{"formula": "Cr3GeC", "sg": "Cmcm", "case": "(130) surface", "xc": "r2SCAN", "work function [eV]": 4.6}
{"formula": "Pt5ZnAl2", "sg": "Pbam", "xc": "r2SCAN", "net moment [μB/atom]": 0.0}
{"formula": "Lu3SbO7", "sg": "Cmcm", "xc": "r2SCAN for the defects, against the other code's G0W0 band edges", "p-type doping limit above G0W0's valence-band top [eV]": 1.74, "n-type doping limit below G0W0's conduction-band bottom [eV]": 1.26}
{"formula": "Pb7Bi4Se13", "sg": "C2/m", "xc": "r2SCAN+rVV10", "shear modulus [GPa]": 21, "Young's modulus [GPa]": 55}
{"formula": "Ca3Ta4O12F2", "sg": "R-3m", "xc": "HSE06", "calculated least direct gap [eV]": 5.37, "calculated band gap with spin-orbit coupling [eV]": 5.01}
{"formula": "Ag2CdGeTe4", "sg": "I-4", "xc": "r2SCAN", "shear modulus [GPa]": 14, "Young's modulus [GPa]": 38}
{"formula": "Ba2Mg7", "sg": "R-3m", "xc": "r2SCAN+rVV10", "energy of formation [eV/atom]": -0.1}
{"formula": "MgZr2O5(110) surface", "sg": "Cmcm", "xc": "r2SCAN", "surface energy [J/m2]": 0.9}
{"formula": "stannite Cu2CdGeS4", "xc": "derived from HSE06, and from the study of doping limits (r2SCAN+rVV10, against HSE06's band edges)", "span between the two doping limits [eV]": 0.89}
{"formula": "Y2Au", "sg": "Pnma", "xc": "r2SCAN", "bulk modulus [GPa]": 67}
{"formula": "InRuO4(110) surface", "sg": "P2/c", "xc": "r2SCAN", "surface energy [J/m2]": 1.3}
{"formula": "Mg3Te2Se", "sg": "Cc", "xc": "an optimally tuned hybrid (PBE-based)", "tuned share of exact exchange at short range [%]": 44.3, "spread of the Wannier function that it's tuned on [Å²]": 2.79}
{"formula": "B1 RbF(100) surface", "xc": "r2SCAN", "ionization energy [eV]": 6.0}
{"formula": "Pb2VO2(SeO3)2Cl", "sg": "P21", "xc": "G0W0 from r2SCAN (with r2SCAN's spin-orbit coupling added)", "calculated least direct gap by G0W0 with spin-orbit coupling [eV]": 3.33, "calculated excess of the least direct gap over the band gap by G0W0 with spin-orbit coupling [eV]": 0.06}
{"formula": "half-Heusler ZrPtSn", "xc": "r2SCAN", "shear modulus [GPa]": 70, "Young's modulus [GPa]": 182}
{"formula": "Sc2TiN3(001) surface", "sg": "Immm", "case": "slab: large", "xc": "r2SCAN", "adsorption energy of F by r2SCAN [eV]": -1.811}
{"formula": "MgCN2", "sg": "R-3m", "xc": "r2SCAN+rVV10", "net moment [μB/atom]": 0.0}
{"formula": "zinc-blende MgS", "experiment": "MgS (Fm-3m): volume = 17.61 Å³/atom (diffraction)", "xc": "r2SCAN", "volume [Å³/atom]": 23}
{"formula": "orthorhombic LiGaSe2", "experiment": "band gap = 3.57 eV", "xc": "HSE06", "calculated band gap [eV]": 3.3}
{"formula": "Co2TiSn", "sg": "P4/mmm", "case": "(110) surface", "xc": "r2SCAN", "work function [eV]": 4.4}
{"formula": "Li2TaNbO6", "sg": "R3", "case": "Ti on Ta's site", "xc": "r2SCAN, against HSE06's band edges", "defect's donor level, below the conduction-band bottom [eV]": 3.88, "defect's acceptor level, above the valence-band top [eV]": 1.22, "defect's deepest level, from the nearer band edge [eV]": 1.22, "peak of the defect's emission [eV]": 2.83, "defect's classical barrier to capture [eV]": 1.62}
{"formula": "Fe7Ga3", "sg": "C2/m", "xc": "r2SCAN", "energy of the cheapest swap of two unlike atoms [eV]": 0.51}
{"formula": "LaNiBiO", "sg": "P4/nmm", "xc": "r2SCAN", "energy of formation [eV/atom]": -1.7}
{"formula": "Na3Ba7Pt2", "sg": "Cmmm", "xc": "r2SCAN", "net moment [μB/atom]": 0.0}